{"formula": "Ag2 Ba1 Cl6", "sg": "Immm", "xc": "r²SCAN+rVV10", "interband contribution to ε2 at 3 eV": 0.70, "interband contribution to ε2 at 5 eV": 0.08}
{"formula": "Ge6 Ir7 Ti4", "sg": "Im-3m", "xc": "r²SCAN", "volume [A^3/atom]": 15.2}
{"formula": "Ca3 Cu11", "sg": "Immm", "xc": "r²SCAN", "ρλ along the worst axis [×10⁻¹⁶ Ω m²]": 18.4}
{"formula": "Ca3 Ni2 P4 Zn2", "sg": "P-3m1", "xc": "r²SCAN", "absorptive part ε2 of the interband dielectric function averaged from 800 to 2500 nm": 6.8}
{"formula": "Ba2 Co4 La2 O11", "sg": "P2/m", "xc": "r²SCAN+U", "elastic tensor component C46 [GPa]": -0.6}
{"formula": "S4 Tl2 U1", "sg": "Pbam", "xc": "r²SCAN+rVV10", "EFG Vzz (Tl) [×10²¹ V/m²]": -5.54, "EFG asymmetry parameter η at the Tl site": 0.46}
{"formula": "beta-MoB", "xc": "r²SCAN", "formation energy per atom [eV/atom]": -0.51, "measured": "MoB (I41/amd): formation enthalpy = -103.9 kJ/mol, or -0.5384 eV/atom (powder, 298 K)"}
{"formula": "Ni1 Rh2 S2", "sg": "Ibam", "xc": "r²SCAN", "ρλ along the worst axis [×10⁻¹⁶ Ω m²]": 73.6}